compound; symmetry; case; method; remark; result; experiment
Rb2CrCl4(100) slab; #139; 5.0 Å thick layer; PBEsol+SOC; -; ionization potential (IP) 3.95 eV; -
Pb3CdTe4; #65; Tl substituting for Pb (Tl_{Pb}) (site 2 of 2), 1-in-12 replacement; PET-OMat-S (machine-learned potential); -; substitution energy E_sub 0.16 eV; -
orthorhombic YInO3(001) slab; -; 10.9 Å thick layer; r²SCAN; -; electron affinity (EA) 3.37 eV; -
CdHgZnS3(100) slab; #4; 6.0 Å thick layer; HSE; -; calculated E_g 2.79 eV; -
LaYMo2O8; I-4m2; -; r²SCAN; doubtful: the cell and its end members may not have kept one structure; energy relative to the composition-weighted average of LaMoO4 and YMoO4 in their I41/amd forms 15.44 meV per atom; -
cubic quadruple perovskite LaMn7O12; -; -; HSE; -; "density of states within about 0.4 eV of the Fermi energy 0.110 states/eV per atom; spin polarisation of the electronic states near the Fermi level 100 %; highest spin magnetic moment among all atomic sites 3.693 Bohr magnetons"; LaMn7O12 (monoclinic quadruple perovskite I2/m, C2/m): ordered moment = 3.86 μB (for Mn, 1.5 K, neutron powder diffraction)
TiTe; #187; -; GGA-PBEsol; -; density of states within about 0.4 eV of the Fermi energy 0.520 states/eV per atom; -
In2TeS5; P1; -; mBJ; doubtful; reciprocal of the direction-averaged inverse hole effective mass 3.602 m₀; -
Pb2MoO5; #107; -; HSE; -; median photon energy of the optical transitions 7.378 eV; -
Sc3Zn7Ga2(100) slab; #12; 8.5 Å thick layer; r²SCAN; -; density of states within about 0.2 eV of the Fermi energy 0.587 states/eV per atom; -
Al5Si(10-10) slab; #189; 12.7 Å thick layer; r²SCAN; -; "mean NN distance 2.740 Å; film thickness measured between the outermost atomic centers 11.15 Å; shortest interatomic distance 2.706 Å"; -
CoPd5HfGe4; Amm2; -; rMS-RPBEl; doubtful: it includes the strain energy of another functional's geometry; energy relative to the composition-weighted average of Co6HfGe4 and Pd6HfGe4 in their P-6m2 forms 14.48 meV per atom; -